{"compound": "LaTa2Ir2", "space_group": "I4/mmm", "method": "r2SCAN", "energy of formation [eV per atom]": -0.69}
{"compound": "AgZnGaTe3", "space_group": "C222", "method": "r2SCAN+rVV10", "shear modulus [GPa]": 19, "Young's modulus [GPa]": 51}
{"compound": "Pb31SnSe32", "space_group": "Pm-3m", "method": "r2SCAN+rVV10", "volume [Å³ per atom]": 29.0}
{"compound": "ordered GeSe0.25S0.75", "space_group": "P-1", "system": "Cl incorporated on the Se sublattice", "method": "r2SCAN+rVV10, against HSE06's band edges", "defect's donor level, below the conduction-band bottom [eV]": 0.28, "defect's acceptor level, above the valence-band top [eV]": 1.35, "defect's deepest level, from the nearer band edge [eV]": 0.28}
{"compound": "La2Pd5Au12(01-12) surface", "space_group": "R-3m", "method": "the study of adsorption in HSE06 (starting from r2SCAN's structures)", "adsorption energy of H by HSE06 [eV]": -0.339}
{"compound": "Cd2GeO4", "space_group": "R-3", "method": "r2SCAN", "density [g/cm³]": 5.76, "energy above competing phases [meV/atom]": 63, "cohesive energy [eV/atom]": 3.99, "measured": "Cd2GeO4 (olivine, Pnma): density = 6.4 g/cm³ (direct density measurement)"}
{"compound": "GdTeI", "space_group": "Pmmn", "method": "r2SCAN+rVV10", "net moment [μB per atom]": 0.00}
{"compound": "Hf2WO6(11-1) surface", "space_group": "C2/m", "method": "r2SCAN+U+rVV10", "surface energy [J/m²]": 1.38}
{"compound": "Ba6Ga5N", "space_group": "R-3c", "method": "r2SCAN", "net moment [μB per atom]": 0.00}
{"compound": "AgCuZnSnSe4", "space_group": "I-4", "system": "(101) surface", "method": "r2SCAN", "remark": "on the Se side of (101), next to Se and Zn", "barrier to splitting adsorbed H2 in r2SCAN [eV]": 0.90, "barrier to splitting gaseous H2 in r2SCAN [eV]": 0.837, "energy of H2's fragments side by side in r2SCAN [eV]": 0.74, "transition-state energy for splitting H2 in r2SCAN [eV]": 0.84}
{"compound": "Zr3N4", "space_group": "Pnma", "system": "interstitial O", "method": "the study of a defect in HSE06 (with r2SCAN's lattice and size correction)", "defect's acceptor level by HSE06, above the valence-band top [eV]": 1.10, "defect's deepest level by HSE06, from the nearer band edge [eV]": 0.92}
{"compound": "AgVN2", "space_group": "I-42d", "method": "r2SCAN", "bulk modulus [GPa]": 140}
{"compound": "Ti3Ir3Al2(01-12) surface", "space_group": "R-3m", "method": "r2SCAN", "surface energy [J/m²]": 1.42}
{"compound": "In2TeSe2", "space_group": "I4_1md", "method": "HSE06", "calculated least direct gap [eV]": 2.20, "calculated band gap with spin-orbit coupling [eV]": 2.02}
{"compound": "BaNd2CoO5(013) surface", "space_group": "Immm", "method": "r2SCAN", "remark": "4f levels left out", "ionization potential [eV]": 3.26}
{"compound": "beta-Rh2As(210) surface", "method": "r2SCAN", "surface energy [J/m²]": 1.42}
{"compound": "Ga15Sn8TaO32", "space_group": "P1", "method": "r2SCAN", "energy of formation [eV per atom]": -1.81}
{"compound": "Zr3Rh4Ga8", "space_group": "Fm-3m", "method": "r2SCAN", "volume [Å³ per atom]": 15.8}
{"compound": "ScPt7", "space_group": "Fm-3m", "method": "r2SCAN", "energy of formation [eV per atom]": -0.55}
{"compound": "Ti2Cu3", "space_group": "P4/nmm", "method": "r2SCAN", "energy of formation [eV per atom]": -0.14, "measured": "formation enthalpy = -46.8 kJ/mol (calorimetry)"}
{"compound": "Ca2PbO4", "space_group": "Pbam", "method": "HSE06", "calculated band gap [eV]": 2.75, "measured": "band gap = 2.94 eV (orthorhombic, powder)"}
{"compound": "CrZr3(P2O7)4(010) surface", "space_group": "P1", "method": "r2SCAN", "surface energy [J/m²]": 0.84}
{"compound": "CsNbN2", "space_group": "I-42d", "method": "r2SCAN+rVV10", "density [g/cm³]": 5.05, "cohesive energy [eV/atom]": 5.34}
{"compound": "Rb2NaSbSe4", "space_group": "I-42m", "method": "HSE06", "calculated band gap [eV]": 2.46}
{"compound": "ZrP2S7", "space_group": "Fddd", "method": "r2SCAN+rVV10", "bulk modulus [GPa]": 20}
{"compound": "HfTa2B4(112) surface", "space_group": "Immm", "method": "r2SCAN", "surface energy [J/m²]": 3.17}
{"compound": "NaGaO2", "space_group": "Pbca", "method": "r2SCAN", "bulk modulus [GPa]": 76}
{"compound": "Cd2GeSe4", "space_group": "I-42m", "method": "HSE06", "calculated band gap [eV]": 2.28}
{"compound": "Dy4HgSe2", "space_group": "I4/mmm", "method": "r2SCAN+rVV10", "energy of formation [eV per atom]": -1.29}
{"compound": "La2CCl", "space_group": "R-3m", "method": "r2SCAN", "density [g/cm³]": 5.70, "energy above competing phases [meV/atom]": -39, "cohesive energy [eV/atom]": 5.46, "states at Fermi level [per eV per atom]": 0.41}
{"compound": "Hf5Ge4", "space_group": "Pnma", "system": "N interstitial defect", "method": "revTPSS", "binding energy of one added N atom [eV]": 0.33, "volume that one added N atom takes up [Å³]": 8.0, "change of the cell's net moment with one N atom added [μB]": 0.00}
{"compound": "Pb18PdTiO22", "space_group": "I4", "method": "HSE06+D3", "energy of formation [eV per atom]": -1.11}